- BeAu2SiSe4 (No. 23): r2SCAN meta-GGA mass density 6.58 g/cm3, cohesive energy per atom 3.61 eV per atom
- Pd3PtZn4 (No. 139): r²SCAN, from the optical spectrum Drude plasma energy ħω_p 7.15 eV
- TlBi (No. 187): r²SCAN+rVV10 mass density 10.92 g/cm3, cohesive energy per atom 2.36 eV per atom, Fermi-level density of states 0.638 per eV per atom
- BaIn4Se7 (No. 31): HSE06 hybrid DFT calculated E_g^dir 2.12 eV
- cesium stannate (Cs2SnO3) (No. 12): r2SCAN meta-GGA calculated band gap 3.13 eV
- AuGa (No. 62), (011) facet: r²SCAN+rVV10 γ_surf 1.03 J/m^2
- strontium titanium trioxide (SrTiO3) (No. 46), (310) facet: r2SCAN meta-GGA γ_surf 1.25 J/m^2
- Y4Rh3PtSbTe3 (R3m), temperature: 600, bands: hse06, carriers: holes, doping: 19: r²SCAN's bands fitted to HSE06's (with spin-orbit coupling) band-gap energy of the bands employed, from HSE06 with spin-orbit coupling (SOC) 0.52 eV
- Sc3WN (No. 221), (211) facet: r2SCAN meta-GGA γ_surf 1.47 J/m^2
- Ti4TaS5 (P-6m2): linear response in r²SCAN e-ph coupling parameter λ from the r²SCAN meta-GGA 0.30
- Cs4Te3SeS2 (Pm): r²SCAN+rVV10 bulk modulus B 15 GPa
- scandium orthoaluminate (ScAlO3) (No. 160): r2SCAN meta-GGA atomic volume 10.4 Å³/atom; vs experimental value: ScAlO3 (Pnma): volume = 9.30 Å³/atom (diffraction)